r2SCAN+rVV10 predicts that monoclinic Cd2O3Rb2 in P21/c has a calculated density of 5.52 g/cc, a decomposition energy ΔEd (compound minus competing phases) of 2 meV atom⁻¹ and a crystal binding energy relative to isolated atoms of 3.14 eV atom⁻¹.
r2SCANh predicts that monoclinic Hf3O8Ti in P2 has an atomic volume of 12 A^3/atom.
r²SCAN gives BaMg(BF4)F3 in R-3 an E_f of -3.7 eV atom⁻¹.
r2SCAN+rVV10 gives triclinic Ba3Sb2Te6 in P-1 a net magnetization of 0.0 μB per atom.
GGA-PBE predicts that half-Heusler PtSbTb has an atomic volume of 24 A^3/atom.
HSE predicts that orthorhombic K2O2Pd in Immm has an E_f of -1.1 eV atom⁻¹.
GGA-PBE predicts that trigonal CrGeKTe3 in P-31m has an atomic volume of 33 A^3/atom.
r²SCAN gives YPdAs in P63mc a calculated energy gap of 0.0 eV.
r²SCAN gives tetragonal LuOs2Si2 in I4/mmm an atomic volume of 16 A^3/atom.
r²SCAN gives tetragonal B4Ir4Th in P42/n a net magnetization of 0.0 μB per atom.
GGA-PBE predicts that tetragonal P2SrTc2 in I4/mmm has a calculated energy gap of 0.0 eV.
HSE predicts that orthorhombic BiF8La in Cccm has a calculated energy gap of 4.1 eV.
r²SCAN predicts that tetragonal KS2V in I-42d has an atomic volume of 26 A^3/atom.
r²SCAN predicts that tetragonal Mn2Pd2SbTe in P-4m2 has a maximum on-site magnetic moment of 4.30 μ_B, a magnetization of 0.87 T, a magnitude of the spin polarisation P at the Fermi energy of 56 % and an energy of the lowest non-ferromagnetic order relative to the ferromagnetic state of 59 meV per magnetic atom.
r²SCAN predicts that KEu2BiO in P4/mmm has a modulus of rigidity (G) of 32.4 GPa and a Young's modulus of elasticity of 78 GPa.
r²SCAN predicts that cubic F6NaRb2Tl in Fm-3m has an E_f of -2.7 eV atom⁻¹.
GGA-PBE predicts that orthorhombic Br3HfN3Ti2 in Pmmn has an E_f of -1.5 eV atom⁻¹.
r2SCANh gives rhombohedral Cd2LuO6Ta in R-3 an atomic volume of 13 A^3/atom.
r2SCAN+rVV10 gives rhombohedral CF2Sc2 in R-3m an E_f of -2.7 eV atom⁻¹.
r2SCAN+U gives Mg2FeMoO6 in R3 an atomic volume of 11 A^3/atom.
GGA-PBE predicts that CrOF in Pmn21 has a net magnetization of 0.0 μB per atom.
r2SCAN+rVV10 predicts that CuGa5Te8 in P-42m has an atomic volume of 30 A^3/atom.
PBEsol+DMFT at 600 K, paramagnetic predicts that tetragonal ZnMn2O4 (zinc manganite) in I41/a (double counting: following, kelvin: 600) has an energy gap from paramagnetic DMFT of 1.7 eV, a maximum persistent local magnetic moment along one axis in the paramagnetic state (DMFT) of 3.9 μ_B and a largest equal-time local moment along one axis in DMFT of 3.97 μ_B. Experiment gives ZnMn2O4 (spinel, I41/amd) a band gap of 1.7 eV (p-type).
r2SCANh gives tetragonal Ca2H7La in I4/mmm an E_f of -0.7 eV atom⁻¹.
r2SCAN+U gives tetragonal GaMnO5Sr2 in P4/mmm a calculated energy gap of 1.9 eV.
r²SCAN predicts that zinc-blende mercury selenide in F-43m has an atomic volume of 30 A^3/atom. In the lab, it shows a volume of 27.98 Å³/atom (diffraction).
r2SCAN+rVV10 predicts that triclinic AlBr4NbSe4 in P-1 has a calculated density of 4.43 g/cc, a decomposition energy ΔEd (compound minus competing phases) of 24 meV atom⁻¹ and a crystal binding energy relative to isolated atoms of 3.59 eV atom⁻¹.
r²SCAN gives tetragonal BMn2W in I4/mcm a calculated density of 9.90 g/cc, a crystal binding energy relative to isolated atoms of 5.25 eV atom⁻¹ and a Fermi-level density of states of 0.352 per eV per atom.
r²SCAN predicts that hexagonal Au2CaScSi2 in P-6m2 has a calculated density of 7.70 g/cc, a decomposition energy ΔEd (compound minus competing phases) of 5 meV atom⁻¹, a crystal binding energy relative to isolated atoms of 4.48 eV atom⁻¹ and a Fermi-level density of states of 0.46 per eV per atom.
r²SCAN gives monoclinic BeCuF6Tl2 in P21/m an E_f of -2.4 eV atom⁻¹.
r²SCAN predicts that trigonal As3Au2Li7 in P-3m1 (treated as non-magnetic) has an E_f of -0.6 eV atom⁻¹.
r²SCAN gives Cu2FeCrS4 in P1 a calculated density of 4.33 g/cc, a decomposition energy ΔEd (compound minus competing phases) of 43 meV atom⁻¹ and a crystal binding energy relative to isolated atoms of 4.09 eV atom⁻¹.